DFT results

DFT-PBE gives zinc-blende Si0.5Ge0.5 a ρ of 3.817 g/cm3, a mean NN distance of 2.423 Å, a unit-cell parameter a of 5.596 Å and an average distance from the Si site to its 4 nearest neighbors of 2.423 Å.
rev-vdW-DF2 gives CdBrI (P3m1) a ρ of 5.418 g/cm3, a mean NN distance of 2.892 Å, a unit-cell parameter a of 4.156 Å, a unit-cell parameter c of 6.541 Å and an average distance from the Cd site to its 6 nearest neighbors of 2.913 Å.
DFT-PBE predicts that cobalt triantimonide skutterudite has a ρ of 7.451 g/cm3, a mean NN distance of 2.539 Å, a unit-cell parameter a of 9.111 Å and an average distance from the Sb site to its 4 nearest neighbors of 2.755 Å. In experiments on it, the density is 7.64 g/cm³ (skutterudite) and a = 9.036 Å (skutterudite, ceramic, powder X-ray diffraction).
DFT-r2SCAN gives ordered Nb0.25Ta0.75Si (Pmmm) a ρ of 9.896 g/cm3, a mean NN distance of 2.586 Å, a unit-cell parameter a of 3.556 Å, a unit cell dimension b of 3.724 Å, a unit-cell parameter c of 9.479 Å and an average distance from the Ta site to its 12 nearest neighbors of 2.870 Å.
DFT-PBEsol gives hexagonal nickel monotelluride a ρ of 8.739 g/cm3, a mean NN distance of 2.612 Å, a unit-cell parameter a of 3.972 Å, a unit-cell parameter c of 5.182 Å and an average distance from the Te site to its 6 nearest neighbors of 2.634 Å. Measurements on NiTe (P63/mmc) find a density of 8.37 g/cm³ (NiAs type, X-ray density, X-ray powder diffraction) and a = 3.96, c = 5.35 Å (293 K).
DFT-PBE predicts that SnMgP2 (Ima2) has a ρ of 2.741 g/cm3, a mean NN distance of 2.493 Å, a unit-cell parameter a of 7.239 Å, a unit cell dimension b of 9.984 Å, a unit-cell parameter c of 6.871 Å and a mean radius of the first coordination shell around the phosphorus site of 2.520 Å.
DFT-PBEsol gives lithium metagallate (I4_1/amd) a ρ of 5.171 g/cm3, a mean NN distance of 1.970 Å, a unit-cell parameter a of 4.047 Å, a unit-cell parameter c of 8.522 Å and an average distance from the Ga site to its 6 nearest neighbors of 2.004 Å. Experiment gives LiGaO2 (orthorhombic, class 2mm, Pna21) a density of 4.19 g/cm³.
DFT-PBE gives ordered Cd0.5Zn0.5Al2O4 (F-43m) a ρ of 4.742 g/cm3, a mean NN distance of 1.958 Å, a unit-cell parameter a of 8.337 Å and an average distance from the Al site to its 6 nearest neighbors of 1.949 Å.
DFT-PBE predicts that PtTlCsCl3Br3 (R3m) has a ρ of 4.838 g/cm3, a mean NN distance of 2.670 Å, a unit-cell parameter a of 7.501 Å, a unit-cell parameter c of 18.56 Å and an average distance from the Tl site to its 12 nearest neighbors of 3.782 Å.
DFT-PBE gives Au4Cr (I4/m) (magnetic moments reversed on every other (001) plane) a ρ of 16.09 g/cm3 and a mean NN distance of 2.875 Å.
DFT-r2SCAN predicts that TiRu2SrO6 (P4/mmm) has a ρ of 6.193 g/cm3, a mean NN distance of 2.074 Å, a unit-cell parameter a of 3.877 Å, a unit-cell parameter c of 7.736 Å and an average distance from the Ru site to its 6 nearest neighbors of 1.952 Å.
DFT-PBEsol gives Co2CuLiO4 (C2/m) a ρ of 5.401 g/cm3, a mean NN distance of 1.829 Å, a unit-cell parameter a of 11.24 Å, a unit cell dimension b of 2.841 Å, a unit-cell parameter c of 4.944 Å and a ∠(a, c) of the conventional cell of 100.6 °.
DFT-r2SCAN gives zinc-blende CdS (F-43m) a ρ of 4.712 g/cm3, a mean NN distance of 2.548 Å, a unit-cell parameter a of 5.884 Å and a shortest interatomic distance involving Cd of 2.548 Å. As measured, it has a density of 4.82 g/cm³ (cubic) and a = 5.82 Å (zincblende, 300 K).
DFT-PBE predicts that ScSr2SbO6 (I4/m) has a ρ of 5.412 g/cm3, a mean NN distance of 2.141 Å, a unit-cell parameter a of 5.720 Å, a unit-cell parameter c of 8.212 Å and an average distance from the Sc site to its 6 nearest neighbors of 2.104 Å. Experimentally, ScSr2SbO6 (tetragonal) has a density of 5.49 g/cm³.
DFT-r2SCAN predicts that calcium selenogallate (I-4) has a ρ of 4.399 g/cm3, a mean NN distance of 2.484 Å, a unit-cell parameter a of 6.608 Å, a unit-cell parameter c of 8.565 Å and an average distance from the Ca site to its 4 nearest neighbors of 2.968 Å. Experimentally, CaGa2Se4 (BaIn2Se4 type, Fddd) has a density of 4.68 g/cm³ (directly measured density).
DFT-PBEsol predicts that iron difluoride (P4_2/mnm) has a ρ of 4.389 g/cm3, a mean NN distance of 2.023 Å, a unit-cell parameter a of 5.034 Å, a unit-cell parameter c of 2.802 Å and an average distance from the Fe site to its 6 nearest neighbors of 2.061 Å. Experimentally, it has a density of 4.28 g/cm³ (rutile) and a = 4.7, c = 3.31 Å (rutile).
PBE+D3(BJ) predicts that LuAgSeTe (R3m) has a ρ of 8.200 g/cm3, a mean NN distance of 2.864 Å, a unit-cell parameter a of 4.164 Å, a unit-cell parameter c of 19.80 Å and an average distance from the Lu site to its 6 nearest neighbors of 2.909 Å.
DFT-PBEsol predicts that ordered Mg0.875Hg0.125Se0.75Te0.25 (Amm2) has a ρ of 4.058 g/cm3, a mean NN distance of 2.602 Å, a unit-cell parameter a of 4.317 Å, a unit cell dimension b of 17.26 Å, a unit-cell parameter c of 12.08 Å and an average distance from the Mg site to its 4 nearest neighbors of 2.632 Å.
DFT (LDA) predicts that VWO5 (I4mm) has a ρ of 4.699 g/cm3, a mean NN distance of 1.791 Å, a unit-cell parameter a of 5.025 Å, a unit-cell parameter c of 8.812 Å and an average distance from the V site to its 5 nearest neighbors of 1.798 Å.
DFT-r2SCAN gives GaScYN3 (C2/m) a ρ of 5.636 g/cm3, a mean NN distance of 2.111 Å, a unit-cell parameter a of 10.86 Å, a unit cell dimension b of 3.313 Å, a unit-cell parameter c of 8.848 Å and a ∠(a, c) of the conventional cell of 114.6 °.
DFT-PBE gives ordered Ga0.5Sc0.25In0.25N (R3m) a ρ of 6.696 g/cm3, a mean NN distance of 2.205 Å, a unit-cell parameter a of 3.157 Å, a unit-cell parameter c of 30.62 Å and an average distance from the Ga site to its 6 nearest neighbors of 2.185 Å.
PBE+D3(BJ) predicts that Sn3NbS7Se (P3m1) has a ρ of 4.919 g/cm3, a mean NN distance of 2.590 Å, a unit-cell parameter a of 3.530 Å, a unit-cell parameter c of 23.54 Å and an average distance from the Sn site to its 6 nearest neighbors of 2.622 Å.
PBE+D3(BJ) predicts that ordered ZrS0.5SeTe0.5 (Cm) has a ρ of 5.547 g/cm3, a mean NN distance of 2.647 Å, a unit-cell parameter a of 13.98 Å, a unit cell dimension b of 3.720 Å, a unit-cell parameter c of 6.477 Å and a ∠(a, c) of the conventional cell of 117.3 °.
DFT-PBE predicts that ordered Ga0.75Al0.25Sb0.5As0.5 (Cm) has a ρ of 4.842 g/cm3, a mean NN distance of 2.543 Å, a unit-cell parameter a of 14.06 Å, a unit cell dimension b of 4.245 Å, a unit-cell parameter c of 7.345 Å and a ∠(a, c) of the conventional cell of 100.1 °.
PBE+D3(BJ) predicts that ordered TiS1.5Se0.5 (P-3m1) has a ρ of 4.031 g/cm3, a mean NN distance of 2.429 Å, a unit-cell parameter a of 3.387 Å, a unit-cell parameter c of 22.47 Å and an average distance from the Ti site to its 6 nearest neighbors of 2.442 Å.
DFT-PBEsol predicts that AlScInLaO6 (I-4) has a ρ of 6.148 g/cm3, a mean NN distance of 1.999 Å, a unit-cell parameter a of 5.440 Å, a unit-cell parameter c of 7.697 Å and an average distance from the In site to its 8 nearest neighbors of 2.469 Å.
DFT-r2SCAN predicts that chalcopyrite lithium indium ditelluride has a ρ of 4.696 g/cm3, a mean NN distance of 2.777 Å, a unit-cell parameter a of 6.490 Å, a unit-cell parameter c of 12.66 Å and an average distance from the In site to its 4 nearest neighbors of 2.809 Å. Experiment gives LiInTe2 (I-42d) a density of 4.87 g/cm³ (tetragonal) and a = 6.419, c = 12.486 Å (tetragonal).
DFT-PBEsol predicts that NiO (Fm-3m) (-1% biaxial strain in the (001) plane) (remark: not the ground state) has a ρ of 7.201 g/cm3, a mean NN distance of 2.035 Å, a shortest bond length from Ni to its first coordination sphere of 2.035 Å, a longest center-to-vertex distance in the Ni coordination polyhedron of 2.080 Å and a relative change in the (001) interplanar spacing of 1.215 %. When unstrained NiO (Fm-3m) is measured, the density is 6.67 g/cm³ (slightly nickel-deficient).
DFT-PBEsol predicts that Pb2SnCdLi2 (R3m) has a ρ of 7.784 g/cm3, a mean NN distance of 2.890 Å, a unit-cell parameter a of 4.736 Å and an average distance from the Pb site to its 8 nearest neighbors of 3.184 Å.
DFT-PBE predicts that Nb2Si (Fm-3m) has a ρ of 6.402 g/cm3, a mean NN distance of 2.622 Å, a unit-cell parameter a of 6.054 Å and an average distance from the Nb site to its 3 nearest neighbors of 2.622 Å.
DFT-PBEsol gives CdO (Fm-3m) a ρ of 8.201 g/cm3, a mean NN distance of 2.351 Å, a unit-cell parameter a of 4.703 Å and an average distance from the Cd site to its 6 nearest neighbors of 2.351 Å. As measured, it has a density of 8.21 g/cm³ (halite type) and a = 4.695 Å (cubic).
PBE+D3(BJ) predicts that ordered WSe0.5Te1.5 (P3m1) has a ρ of 9.946 g/cm3, a mean NN distance of 2.665 Å, a unit-cell parameter a of 3.442 Å, a unit-cell parameter c of 13.50 Å and an average distance from the W site to its 6 nearest neighbors of 2.679 Å.